DFT results

| Crystal | Symmetry | Theory | Result | lab value |
|---|---|---|---|---|
| K2B12H3I9 | R3, #146 | HSE06 | computed electronic band gap 3.79 eV | - |
| CsRbSeO4 | P3m1, #156 | r²SCAN | density 4.09 g/cc; ΔE vs. competing phases 14 meV per atom; E_coh 3.73 eV per atom | - |
| SbPSe3 | P21/m, #11 | r²SCAN | magnetic moment 0.00 μB per atom | - |
| manganese monoboride | Cmcm, #63 | r²SCAN | average volume per atom 8.3 Å³ per atom | MnB (Pnma): volume 8.59 Å³/atom (300 K, diffraction) |